[DFT-PBE] Ga2Al3P2As3 [Cm], +1.2% biaxial strain in the (001) plane: calculated band gap = 1.43 eV
[r2SCAN+rVV10] HfZr4O10 [I4/mmm]: calculated band gap = 3.92 eV
[HSE06@PBE] ordered Mg₀.₅Zn₀.₅Te [R3m]: calculated band gap = 2.17 eV
[DFT-HSE06] CuAu-I ordered InGaAs2 [P-4m2], +1.5% biaxial strain in the (001) plane: calculated band gap = 0.30 eV [lab value: Ga0.5In0.5As (alloy): band gap 0.8 eV (polycrystal, 100 K, direct, n = 5e16 to 2.5e18 cm-3, photoconductivity)]
[HSE06@PBE] SnBiSbTe4, sheet, +1% uniaxial strain in its plane, at right angles to a shortest lattice vector: calculated band gap = 0.92 eV
[DFT-PBEsol] ordered CdS₀.₅Se₀.₅ [P3m1], +1.5% (112̄0) biaxial strain: calculated band gap = 0.53 eV
[DFT-PBEsol] Ag2ZnSnTe4 [I-42m], -3% uniaxial strain along [001]: calculated band gap = 0.00 eV
[DFT-PBE] beta-yttrium disilicate: calculated band gap = 5.02 eV
[HSEsol] β-FeP4 [C2/c], -4.5% biaxial strain in the (001) plane: calculated band gap = 1.87 eV [lab value: unstrained FeP4 (monoclinic, P21/c): band gap 0.32 eV (300 K, thermal gap, twice the resistivity activation energy, resistivity vs temperature)]
[DFT-HSE06] In₃AlSb₃As [Pm] (remark: doubtful: the step to a band edge, which was taken from another method's bands, may not hold here): calculated band gap = 0.00 eV
[GW (G0W0@PBE)] thortveitite-type indium disilicate: calculated band gap = 4.67 eV
[optB86b-vdW] Hf₂CN [P2/m]: calculated band gap = 0.00 eV
[DFT-PBEsol] zirconium disulfide [P2₁/c], +2.4% (001) biaxial strain: calculated band gap = 0.65 eV [lab value: unstrained ZrS2 (1T, P-3m1): band gap 1.7 eV]
[HSE06@PBE] NaLiAg₂In₄S₈ [C2]: calculated band gap = 2.20 eV
[PBE0] SiSSe [P3m1], on the lattice of GeSSe: calculated band gap = 2.10 eV
[WC] LiPbH₃ [Pm3̄m], lattice fixed to that of LiBaH₃: calculated band gap = 0.00 eV
[revTPSS] TaWSe₂Te₂ [P6̄m2], uniaxially strained by -3% along [11̄00]: calculated band gap = 0.00 eV
[TPSS] PbTi₂SnO₆ [P4/mmm], at 6 GPa: calculated band gap = 1.18 eV
[DFT-r2SCAN] TiBiFe₂O₆ [C2/m] (remark: not the ground state): calculated band gap = 0.00 eV
[DFT-r2SCAN] Hf5NbC6 [C2/m], -1.2% biaxial strain in the (001) plane: calculated band gap = 0.00 eV
[PBE+D3(BJ)] lanthanum lutetium oxide [P3m1], +1.5% (0001) biaxial strain: calculated band gap = 3.72 eV [lab value: unstrained LaLuO3 (perovskite, Pnma): optical gap 5.6 eV]
[DFT (LDA)] W₂TaSnS₈ [P6̄m2]: calculated band gap = 0.00 eV
[DFT-PBEsol] SnGe₂O₆ [C222]: calculated band gap = 2.55 eV
[GW (G0W0@PBE)] AlTaO4 [P-4m2], on the lattice of ScTaO4: calculated band gap = 4.12 eV